PBEsol+D3(BJ) predicts that zinc-blende CuI has a volume per atom of 25 Å3/atom. Experiment gives it a volume of 29.08 Å³/atom (diffraction).

SevenNet-0 (machine-learned potential) gives SrHfZn2 (P4/mmm) (+1% uniaxial strain along [001]) a volume per atom of 23 Å3/atom.

Stillinger-Weber (force field) predicts that CdZnSSe (P3m1, no. 156) (-2.25% biaxial strain in the (0001) plane) has a volume per atom of 23 Å3/atom.

RPBE gives cubic perovskite BaMoO3 (Pm-3m) a volume per atom of 14 Å3/atom.

DFT-PBEsol gives CoIrNi$_2$Si$_4$ (Pm, no. 6) a volume per atom of 12 Å3/atom.

SevenNet-0 (machine-learned potential) predicts that TlBiS$_2$ (P6$_3$/mmc, no. 194) has a volume per atom of 28 Å3/atom. Measurements on TlBiS2 (R-3m) find a volume of 26.59 Å³/atom (295 K, diffraction).

RPBE gives Mg$_2$CdZnO$_4$ (R-3m, no. 166) a volume per atom of 11 Å3/atom.

DFT-r2SCAN predicts that Ta3W3N4 (P4mm) (-1% uniaxial strain along [110]) has a volume per atom of 12 Å3/atom.